DFT results

PBEsol gives a neutral vacant germanium site (Va$_{\mathrm{Ge}}$) (site 4 of 5) in SnGe$_5$N$_8$ [Pm] (28-atom cell) a calculated E$_{LUMO}$ − E$_{HOMO}$ of 0.000 eV.

PBE gives oxygen on the nitrogen site (O$_{\mathrm{N}}$) (site 1 of 5) in Sc$_2$InAl$_2$N$_5$ [R3m] (6.67% O) a unit-cell parameter a of 3.105 Å, a lattice parameter c of 38.11 Å, an avg. dopant–NN distance (6 neighbors) of 2.244 Å and a change in average atomic volume of -0.007 %.

LDA predicts that an ultrathin sheet of Ga$_2$TeSe [P3m1] (1 layer) (remark: doubtful) has an ionization potential of 5.55 eV.

PBE predicts that the (001) alpha-cristobalite silicon dioxide surface (7.0 Å film) has a calculated minimum vertical band gap of 3.549 eV. In experiments on bulk SiO2 (P42/mnm), the optical gap is 8.75 eV (single crystal, 290 K, optical absorption threshold).